LDA gives cubic Fe(111) surface [Fm-3m] (9.8 Å thick) a calculated VBM–CBM gap of 0.00 eV. Experiment gives bulk Fe (phase not stated) a band gap of 0 eV (a metal, no gap).
HSEsol predicts that cubic Ir2Si(311) surface [Fm-3m] (11.8 Å thick) has a calculated VBM–CBM gap of 0.00 eV.
r2SCAN gives orthorhombic Ru2AgCu3 [Amm2] a calculated VBM–CBM gap of 0.00 eV.
r²SCANh predicts that orthorhombic Ag2In4AsPTe4 [C222] has a calculated VBM–CBM gap of 0.64 eV.
HSE06 predicts that orthorhombic La2Lu4IrTe2 [Amm2] has a calculated VBM–CBM gap of 0.00 eV.
HSE06 gives triclinic RuP3 [P-1] a calculated VBM–CBM gap of 1.93 eV.
PBEsol predicts that rhombohedral Al2MoW4 [R-3m] has a calculated VBM–CBM gap of 0.00 eV.
HSE12s+SOC gives the (100) surface of MgNiIn [Pnma] (4.3 Å film) a calculated VBM–CBM gap of 0.00 eV.
HSE06@PBE gives rocksalt NaH(001) surface (7.2 Å thick) a calculated VBM–CBM gap of 4.06 eV.
HISS+SOC predicts that hexagonal Ti3Nb3GeSi2 [P-62m] has a calculated VBM–CBM gap of 0.00 eV.
HSE06 predicts that tetragonal SnO2 [I41/amd] has a calculated VBM–CBM gap of 3.63 eV. When SnO2 (phase not stated) is measured, the band gap is 3.5 eV (approximate value, undoped n-type).
N12-SX predicts that a sheet of monoclinic TeO3 [C2/m] (2 monolayers) has a calculated VBM–CBM gap of 4.47 eV. As measured, bulk TeO3 (VF3-type rhombohedral (phase I, beta-TeO3), R-3c) has a band gap of 3.25 eV (powder).
PBEsol predicts that trigonal MgHgBeS3(11-20) surface [P3m1] (3.9 Å thick) has a calculated VBM–CBM gap of 2.48 eV.
HISS gives K2CdCl4 [C2/m] a calculated VBM–CBM gap of 5.64 eV.
r²SCAN+D3(BJ) gives monoclinic Bi3S4 [C2/m] a calculated VBM–CBM gap of 0.00 eV.
HSE06 gives Zn2Hg3SeTe4 [C2] a calculated VBM–CBM gap of 0.64 eV.
r²SCAN+rVV10 gives MoOCl4 [I4] a calculated VBM–CBM gap of 1.48 eV.
r2SCAN predicts that trigonal Ga3BN3P [P3m1] has a calculated VBM–CBM gap of 0.69 eV.
AM05 predicts that tetragonal TaNb9 [P4/mmm] has a calculated VBM–CBM gap of 0.00 eV.
PBEsol predicts that hexagonal Li2NbVSe4 [P-6m2] has a calculated VBM–CBM gap of 0.34 eV.
HSE06 predicts that orthorhombic PdAu5Cu4 [Cmmm] has a calculated VBM–CBM gap of 0.00 eV.
HISS predicts that tetragonal Hf2Ru(110) surface [P4/mmm] (4.5 Å thick) has a calculated VBM–CBM gap of 0.00 eV.
HSE06 gives rhombohedral YFeGe2(11-20) surface [R-3m] (4.0 Å thick) (remark: not the ground state) a calculated VBM–CBM gap of 0.00 eV.
HSE06+D3 predicts that a sheet of WSSe [Pnnm] (1 layer) has a calculated VBM–CBM gap of 2.31 eV. Measurements on WSSe (P3m1) find an optical gap of 1.9 eV (film, 1 layer, 0 K, photoluminescence).